Simulation summary

crystal & space group & system & theory & remark & result & measured \\
\hline
GaAlAsBi & R3m & +0.5% biaxial strain in the (11-20) plane & DFT (LDA) & - & calculated bandgap 0.0 eV & - \\
ReSTe & R3m & - & rVV10 & doubtful: it includes the strain energy of another functional's geometry & formation energy from the elements 0.1 eV/atom & - \\
Zn$_{2}$Cd$_{2}$MgTe$_{5}$ & #44 & +2% equibiaxial strain in (001) & DFT (LDA) & - & hole eff. mass (directional harmonic avg.) 0.210 mₑ & - \\
MgGeO$_{2}$ & #129 & - & DFT-r2SCAN & - & m$_{e}$* 0.46 mₑ & - \\
ordered PbS$_{0.4}$Se$_{0.6}$ & #166 & uniaxial strain ε = +1% along [11$\bar{2}$0] & DFT-PBE & - & strain energy E$_{s}$ 0.492 meV per atom; σ (uniaxial, tension positive) 0.562 GPa & - \\
Fe$_{2}$OS & #12 & - & DFT-PBEsol & - & unit-cell parameter a 6.017 angstrom; b lattice parameter 2.993 angstrom; cell parameter along the c axis 5.310 angstrom; D$_{calc}$ 5.819 g cm⁻³; mean nearest-neighbour distance 2.168 angstrom; conventional-cell β 107.6 ° & - \\
Ti$_{2}$PbSrO$_{6}$ & #107 & uniaxial strain ε = -1.5% along [001] & DFT-PBEsol & - & volume 12 Å³ per atom & - \\
ordered Hf$_{0.5}$Ti$_{0.5}$N & #123 & - & DFT-r2SCAN & - & volume 11 Å³ per atom & - \\
Mg2Cd4ZnS7 & R-3m & +1% biaxial strain in the (0001) plane & DFT-PBE & - & volume 20 Å³ per atom & - \\
ordered Hf$_{0.5}$Zr$_{0.5}$As$_{2}$ & #31 & - & DFT (LDA) & - & distance from zirconium to the furthest atom in its first coordination sphere 2.928 angstrom & - \\
ordered CoGe$_{0.25}$Si$_{0.75}$ & #146 & - & rev-vdW-DF2 & - & volume 11 Å³ per atom & - \\
AlGaZnO$_{4}$ & #160 & [11$\bar{2}$0], [1$\bar{1}$00] shear strain component = +1.12% & DFT-PBEsol & - & strain energy E$_{s}$ 0.197 meV per atom; shearing stress 0.548 GPa & - \\
21R-carborundum & - & under uniaxial strain of +1.5% in the [1$\bar{1}$00] direction, other dimensions fixed & GFN1-xTB (tight binding) & - & m$_{e}$* 0.57 mₑ & unstrained SiC (α, P63mc): electron mass 0.6 m_e (averaged effective mass) \\
monoclinic HfO2 & P21/c & -0.75% biaxial strain in the (001) plane & SevenNet-0 (machine-learned potential) & - & volume 12 Å³ per atom & unstrained HfO2 (P21/c): volume 11.53 Å³/atom (diffraction) \\
Pb2SbTaO6 & Amm2 & - & DFT-PBEsol & - & unit-cell parameter a 8.135 angstrom; b lattice parameter 6.162 angstrom; cell parameter along the c axis 6.145 angstrom; D$_{calc}$ 8.766 g cm⁻³; mean nearest-neighbour distance 2.066 angstrom & - \\
Ga$_{2}$Li$_{2}$S$_{3}$Te & - & two-dimensional structure, using the In$_{2}$Ga$_{2}$S$_{3}$Te cell parameters & DFT-PBE & doubtful & E$_{vac}$ − E$_{F}$ 4.7 eV & - \\
AlGaBN$_{3}$ & #156 & at 10 gigapascals & DFT-PBEsol & without LO-TO splitting & ω$_{max}$(Γ) 1115 1/cm & - \\
elemental bismuth (Bi) & #221 & at 10 gigapascals & DFT-PBE & - & unit-cell parameter a 3.114 angstrom; D$_{calc}$ 11.49 g cm⁻³; mean nearest-neighbour distance 3.114 angstrom; average Bi-site bond length (6 nearest neighbors) 3.114 angstrom & Bi (phase not stated) at ambient pressure: density 9.8 g/cm³ (solid phase) \\
Cd3Zn3SeTe5 & Cm & - & PET-OMat-S (machine-learned potential) & - & bulk modulus K 39 GPa & - \\
In2ClBr & R-3m & - & DFT-PBEsol & - & volume 32 Å³ per atom & - \\
Ge3Sn3N8 & Pm & - & DFT-PBE & - & m$_{e}$* 0.14 mₑ & - \\
platinum monobismuthide (PtBi) & #194 & using the PtSn cell parameters & DFT-PBEsol & - & calculated bandgap 0.0 eV & unstrained PtBi (B8_1, P63/mmc): band gap 0 eV (a metal, no gap) \\
B2 PdAl & #221 & uniaxial strain ε = -1.6% along [110] & DFT-PBEsol & - & lowest zone-center optical phonon frequency (negative if imaginary) 230.7 1/cm & - \\
CaSO4 & F-43m & +2% uniaxial strain along [111] & PET-MAD-S 1.6 (machine-learned potential) & - & strain energy E$_{s}$ 0.832 meV per atom; σ (uniaxial, tension positive) 0.490 GPa & - \\
Si$_{2}$CGe & #25 & - & DFT-r2SCAN & - & electronic density of states near the Fermi level (within about 0.2 eV) 0.065 states/eV per atom & - \\
HgCdAsBr & #160 & uniaxial strain ε = -3.6% along [0001] & DFT-PBE & - & strain energy E$_{s}$ 5.686 meV per atom; σ (uniaxial, tension positive) -1.492 GPa & - \\
ordered Ge$_{0.5}$Si$_{0.5}$O$_{2}$ & #65 & [001], [100] shear strain component = +2.25% & MACE-MPA-0+D3(BJ) (machine-learned potential) & - & strain energy E$_{s}$ 3.046 meV per atom; shearing stress 4.968 GPa & - \\
Cd$_{3}$Mg$_{2}$S$_{4}$Se & #160 & - & DFT-PBE & - & m$_{e}$* 0.17 mₑ & - \\
SnNi$_{2}$Li & #225 & using the MnNi$_{2}$Sn cell parameters & TPSS & - & calculated bandgap 0.0 eV & - \\
AgNaCl$_{2}$ & #156 & - & PW91 & - & m$_{e}$* 0.40 mₑ & - \\
ordered Ta$_{0.5}$Nb$_{0.5}$N & #8 & - & LAK & doubtful: it includes the strain energy of another functional's geometry & relative energy taking the Imm2 atomic ordering with 58% unlike-species pairs as zero -3.938 meV per atom & - \\
Sn$_{3}$S$_{5}$Se & #156 & - & DFT (LDA) & - & m$_{e}$* 0.33 mₑ & - \\